DFT results

compound  space group  case  method  remark  result  lab value
D019 Fe3Sn  -  -1% [1-100] uniaxial strain  r2SCAN  without LO-TO splitting  highest Γ-point phonon frequency 266 1/cm  -
BaSrAg2Zn2  P-3m1  -  PBEsol  without LO-TO splitting  highest Γ-point phonon frequency 152 1/cm  -
intermetallic VRuCo2  P4/mmm  -  HSE06  -  electronic DOS in a window of about ±0.4 eV centered on the Fermi energy 0.545 states/eV per atom; highest Gamma-point phonon wavenumber of the calculated cell 318.7 1/cm  -
intermetallic TaW5Nb2  I4/mmm  -  PET-OMat-S (machine-learned potential)  -  bulk modulus B0 248 GPa  -
TeS2  P-3m1  -  HSE06+D3  -  computed direct gap Eg,dir 1.032 eV  -
silver bismuth fluoride AgBiF4  I41/amd  +2.4% (001) biaxial strain, out-of-plane dimension fixed  r2SCAN  without LO-TO splitting  highest Γ-point phonon frequency 402 1/cm  -
Si2Ge3C  Imm2  -  PBEsol  -  electronic DOS in a window of about ±0.2 eV centered on the Fermi energy 0.051 states/eV per atom; modulus of rigidity (Hill average) 69.24 GPa; isotropic Young's modulus in the Voigt–Reuss–Hill (VRH) scheme 168.7 GPa; Poisson's ratio from the Hill-averaged bulk and shear moduli 0.218; Vickers hardness HV from an empirical formula 10.46 GPa; longitudinal sound velocity vl (polycrystalline) 6.565 km/s  -
LaSc2O4I  P4/mmm  -  HSE06  -  computed Eg 2.5 eV  -
AlGa2PAs2  I-4m2  +3% [100] uniaxial strain  PBEsol  -  softest optical mode frequency at q = 0 (negative if unstable) 80.52 1/cm  -
calcium manganese fluoride CaMnF6  R-3  -3% [0001] uniaxial strain  SevenNet-l3i5 (machine-learned potential)  -  strain energy per atom 1.201 meV/atom; uniaxial stress (tension positive) -0.747 GPa  -
cesium vanadium bromide CsVBr6  C2/m  -  r2SCAN  -  softest optical mode frequency at q = 0 (negative if unstable) 27.32 1/cm  -
BaIn4GeSi2  P4/mmm  -  optB88-vdW  -  heat of formation 0.0 eV per atom  -
BaZrSi2O7  C2  -  BLYP  doubtful  hole conductivity effective mass (directional harmonic mean) 3.493 mₑ  -
Cu2MnSiSe4  I-42m  +0.8% biaxial strain in the (001) plane  LDA  -  highest spin magnetic moment among all atomic sites 4.088 Bohr magnetons  -
titanium gallium antimonide Ti6GaSb  Pm-3  -  PBEsol  doubtful  e-ph coupling constant 0.960; electronic MFP λe (T = 300 K) 1.048 nm  -
strontium lithium arsenide SrLiAs  P63/mmc  -  PBEsol  -  atomic volume 23 Å^3/atom  SrLiAs (Pnma): volume 23.13 Å³/atom (295 K, diffraction)